DFT results

Sr$_{3}$HfTi$_{2}$O$_{9}$ in Cmmm, no. 65, P = 2 GPa | LDA | volume per atom: 12.0 Å^3/atom
Ta$_{2}$Nb$_{3}$As$_{5}$ in C2/m, no. 12 | PBEsol | volume per atom: 18.3 Å^3/atom
HfZrSi$_{2}$O$_{8}$ in Cmm2, no. 35 | PBE | volume per atom: 10.4 Å^3/atom
HgPdO$_{2}$ in Pmna, no. 53 | SevenNet-0 (machine-learned potential) | volume per atom: 15.0 Å^3/atom
MnFe in P4/mmm, no. 123 | SevenNet-0 (machine-learned potential) | volume per atom: 10.5 Å^3/atom
Ni$_{6}$BSn$_{2}$ in P-62m, no. 189 | r2SCAN | volume per atom: 12.3 Å^3/atom
ScAlO$_{3}$ in R3m, no. 160, under uniaxial strain of -2% in the [11-20] direction | PBEsol | volume per atom: 10.3 Å^3/atom; vs lab value: unstrained ScAlO3 (Pnma): volume 9.30 Å³/atom (diffraction)
Ir$_{2}$TlPb$_{2}$ in P-3m1, no. 164, under uniaxial strain of -1.2% in the [0001] direction | PET-OMat-S (machine-learned potential) | volume per atom: 22.6 Å^3/atom
Na2ReSe4 in No. 189 | PBE | volume per atom: 23.2 Å^3/atom
SrCaSn2O6 in P4/mmm | r2SCAN | volume per atom: 13.2 Å^3/atom
In5PAs4 in I-4, -2% uniaxial strain along [100] | LDA | volume per atom: 26.7 Å^3/atom
Mg2ZnO3 in Immm | CHGNet 0.3.0+D3(BJ) (machine-learned potential) | volume per atom: 9.5 Å^3/atom
Al$_{5}$B$_{2}$P$_{7}$ in Imm2, no. 44, +1.5% isotropic strain within the (001) plane | PBEsol | volume per atom: 17.9 Å^3/atom
wurtzite-derived orthorhombic ZnSnN$_{2}$ in Pna2$_{1}$, no. 33 | SevenNet-l3i5 (machine-learned potential) | volume per atom: 14.0 Å^3/atom
TiVO$_{4}$ in Imm2, no. 44 | PBE | volume per atom: 11.4 Å^3/atom
Sr$_{2}$ZnWO$_{6}$ in P2$_{1}$/c, no. 14, under uniaxial strain of -0.75% in the [010] direction | PET-MAD-S 1.6 (machine-learned potential) | volume per atom: 12.5 Å^3/atom; vs lab value: unstrained Sr2ZnWO6 (P21/c): volume 12.52 Å³/atom (diffraction)